First-principles data

MgLi₆F₈ (Fm3̄m, #225) | PBEsol+D3 | computed bandgap: 8.35 eV
SnSi3O8 (C2/m), +1% biaxial strain in the (100) plane | WC | computed bandgap: 3.21 eV
VSe (vanadium monoselenide) (Cmcm, #63) | DFT-HSE06 | computed bandgap: 2.25 eV
wurtzite boron nitride | HSE06@PBE | computed bandgap: 6.59 eV [experiment: BN (hexagonal, P63/mmc): band gap = 6.4 eV (approximate)]
SiWO₅ (I4mm, #107) | PBE+D3(BJ)+SOC | computed bandgap: 1.60 eV
Mo₂HfSi₂ (I4/mmm, #139) | DFT-r2SCAN | computed bandgap: 0.00 eV
TaSc (P3̄m1, #164), in the TiTa lattice | rSCAN | computed bandgap: 0.00 eV
Al2AsSb (R3m), +3.6% shear strain between [0001] and [1-100] | HSE06@PBE | computed bandgap: 1.06 eV
Mo4S7Se (Pm), -3% biaxial strain in the (001) plane | GFN1-xTB (tight binding) (remark: doubtful: it relaxed to a cell whose proportions differ from the given one's by over 8%) | computed bandgap: 1.35 eV
GaSb₃As₄ (R3m, #160), in the GaAl₃As₄ lattice | DFT-PBEsol | computed bandgap: 0.00 eV
ordered GeS₀.₅Te₀.₅ (Cm, #8) | DFT-PBE | computed bandgap: 0.47 eV
HfSi₂O₆ (C222, #21) | GLLB-SC | computed bandgap: 9.22 eV
HfSi₂ (hafnium disilicide) (I4/mmm, #139) | SCAN | computed bandgap: 0.00 eV [experiment: HfSi2 (Cmcm): band gap = 0 eV (metallic, no gap)]
ordered Hf₀.₄Zr₀.₂Ti₀.₄N (I4/mmm, #139), (001)-plane biaxial strain: -1.5% | DFT-PBE | computed bandgap: 0.00 eV
Bi₃SbSe₆ (R3m, #160) | HSEsol | computed bandgap: 0.35 eV
CdMgGe (I4̄m2, #119) | DFT-r2SCAN | computed bandgap: 0.00 eV
fcc iridium (Fm3̄m, #225), under an applied pressure of 8 GPa | TPSS | computed bandgap: 0.00 eV [experiment: Ir (Fm-3m) at ambient pressure: band gap = 0 eV (a metal, no gap)]
SiBC (P-6m2) | DFT-PBE | computed bandgap: 0.00 eV
Co₃Cu (Cmmm, #65) | DFT-PBE | computed bandgap: 0.00 eV
TaK₃O₈ (I4̄2m, #121), (001)-plane biaxial strain: -0.8% | PBE0@PBE | computed bandgap: 6.32 eV
hcp osmium | DFT (LDA) | computed bandgap: 0.00 eV [experiment: band gap = 0 eV (a metal, no gap)]
ZnPbS₂ (P6̄m2, #187), under an applied pressure of 1.5 GPa | rev-vdW-DF2 | computed bandgap: 0.78 eV
CuAgCl₂ (P3m1, #156), (0001)-plane biaxial strain: +2.4% | RPBE | computed bandgap: 0.69 eV
Ti₃SrBa₂O₉ (P4/mmm, #123), uniaxially strained by -4.5% along [100], zero transverse strain | DFT-r2SCAN | computed bandgap: 2.21 eV
Nb₂ZrSi₃O₁₂ (P1, #1) | DFT-PBE | computed bandgap: 0.70 eV
AlYBN₃ (P3m1, #156) | r2SCAN0 | computed bandgap: 3.68 eV
monoclinic ZrO2 (P21/c), -1% uniaxial strain along [010] | HSE06@PBE | computed bandgap: 5.59 eV [experiment: unstrained ZrO2 (P21/c): band gap = 5.5 eV]
ordered In₀.₅Al₀.₅Sb (P3m1, #156) | HSE06@PBE | computed bandgap: 1.00 eV
Ba2TaZrO6 (P4/mmm) | PBE+rVV10L | computed bandgap: 0.00 eV
Rb3TaO8 (I-42m), on the lattice of K3TaO8 | HSE06@PBE | computed bandgap: 5.74 eV
ordered HfS₀.₂₅Se₁.₇₅ (Cm, #8), (100)-plane biaxial strain: +2.4% | LAK | computed bandgap: 0.87 eV
TiNbCrN3 (P-3m1), P-3m1 order with 0% unlike pairs | DFT-HSE06 | computed bandgap: 0.00 eV